DFT (PBE) run on ordered W₀.₂₅Mo₀.₇₅(0001) slab (R3̄m, No. 166), 3.6 Å film finished: work function Φ = 4.14 eV
PBE+D3 run on ordered GaSe₀.₅S₀.₅ (P3m1, No. 156), nanosheet, 3 layers (remark: doubtful) finished: ionization energy = 5.74 eV
RPBE run on ordered K₀.₅Na₀.₅Au(110) slab (P4/mmm, No. 123), 10.7 Å film finished: density of states within about 0.2 eV of the Fermi energy = 0.202 states/eV per atom
DFT (PBEsol) run on InAlO₃ (R32, No. 155) finished: calculated energy band gap = 2.27 eV
vdW-DF run on AuCuSnBi (Pmm2, No. 25), lead-for-tin substitution (PbSn) (next to 4 Au and 2 Cu), 25% Pb finished: density of states within about 0.4 eV of the Fermi energy = 0.428 states/eV per atom
DFT (PBE) run on Zr2CN (P4/mmm), O substituting for N, 1 in 8 finished: density of states within about 0.4 eV of the Fermi energy = 0.261 states/eV per atom
DFT (PBE) run on LiPd, (112̄0) thin film, about 10 Å thick finished: calculated energy band gap = 0.00 eV
rev-vdW-DF2 run on HfZrSe4 (R-3m), (11-20) surface, 5.0 Å film (remark: doubtful) finished: work function Φ = 4.98 eV
r2SCAN meta-GGA run on Mo₂SSe₂Te (P3m1, No. 156), neutral tellurium-on-selenium antisite (TeSe) (site 1 of 2), 24-atom cell, from the pure elements (remark: doubtful: it includes the strain energy of another functional's geometry) finished: defect formation energy = 0.83 eV
DFT-LDA run on NbBiCl (P3m1, No. 156), nanosheet, 1 layer finished: E_form = -0.58 eV per atom
DFT (PBEsol) run on PtAs₂(001) slab (C2/m, No. 12), 11.0 Å film finished: surface energy σ = 0.83 J m⁻²
r2SCAN meta-GGA run on Zr4S5O3 (Pm) (remark: doubtful) finished: average electron effective mass = 0.78 m0
DFT (PBEsol) run on L12 PrPt3 (Pm-3m), (111) surface, 4.7 Å film finished: calculated energy band gap = 0.00 eV
Stillinger-Weber (force field) run on CdHgSeTe (P3m1) finished: compression modulus = 47 GPa
HSE06 hybrid DFT run on BaSnF4 (P4/nmm) finished: calculated energy band gap = 4.44 eV
DFT-LDA run on Mo₃CrN₄(101̄0) slab (P3̄m1, No. 164), 4.9 Å film (remark: doubtful) finished: density of states within about 0.2 eV of the Fermi energy = 0.567 states/eV per atom
PW91 run on HfTiO4 (I-4m2), (100) surface, 5.8 Å film (remark: doubtful: the cells may differ in a second way, such as a distortion that only some of them made, so their differences needn't come from the stated change) finished: calculated energy band gap = 2.52 eV; vs measured: HfTiO4 (orthorhombic, Pbcn): optical gap 3.42 eV (film, annealed, indirect allowed transition, XPS Hf:Ti 0.38:0.62, optical absorption)
DFT (PBE) run on Zr₂TiPdSi₄ (Pm, No. 6) (remark: doubtful: it includes the strain energy of another functional's geometry) finished: E_form = -0.63 eV per atom
r2SCAN meta-GGA run on η2-AlCu finished: volume per atom = 13.7 A^3/atom; vs measured: volume 14.03 Å³/atom (diffraction)
DFT (PBE) run on CuPt-ordered InP₀.₅As₀.₅(112̄0) slab, 4.2 Å film finished: calculated energy band gap = 1.65 eV
DFT (PBEsol) run on KCl (Immm, No. 71), under -1% of biaxial strain in the (110) plane finished: a-axis lattice constant = 4.371 Å, cell length b = 4.450 Å, lattice parameter c = 6.181 Å
DFT (PBEsol) run on AuAg (R3̄m, No. 166), neutral nitrogen in an interstitial position (Nᵢ), 32-atom cell, Ag-rich (remark: doubtful: it includes the strain energy of another functional's geometry) finished: defect formation energy = 3.02 eV
HSE06@PBE run on ordered Ge₀.₅Si₀.₅S₂ (I4̄, No. 82) finished: calculated energy band gap = 3.53 eV
HSE06@PBE run on Y₂O₃, (100) thin film, about 11 Å thick, with Se for the outermost O finished: ionization energy = 5.27 eV
DFT (PBE) run on GaAlNP(112̄0) slab (P3m1, No. 156), 7.0 Å film (remark: doubtful: it includes the strain energy of another functional's geometry) finished: surface energy σ = 0.35 J m⁻²
revPBE run on BiSb (Pm-3m) (remark: doubtful) finished: density of states within about 0.4 eV of the Fermi energy = 0.619 states/eV per atom
MS2 run on 2H-WSSe (P6₃mc, No. 186) (remark: doubtful: it includes the strain energy of another functional's geometry) finished: E_form = -0.69 eV per atom
r2SCAN meta-GGA run on tetragonal PtS finished: a-axis lattice constant = 3.496 Å, lattice parameter c = 6.111 Å; vs measured: a = 3.47, c = 6.11 Å (cooperite, 298 K, X-ray diffraction)
DFT (PBE) run on AlIn5WO12 (P1) finished: E_form = -1.84 eV per atom
MACE-MPA-0 (machine-learned potential) run on Al3PAs2 (Imm2), neutral Al vacancy (next to 2 As and 2 P), 30-atom cell, from the pure elements finished: defect formation energy = 3.71 eV
HSE03 run on SrCaPBr (P4/mmm), neutral Ca-on-Sr antisite, 32-atom cell finished: calculated widest DOS gap near the Fermi level E_F = 0.311 eV, calculated energy of the lowest unoccupied state relative to the highest occupied state = 0.311 eV
DFT (PBEsol) run on HfTiNbN3 (Imm2), neutral Hf vacancy, 30-atom cell finished: mean outward displacement of first-shell atoms from the defect site = 0.045 Å, greatest distance moved by any host atom = 0.193 Å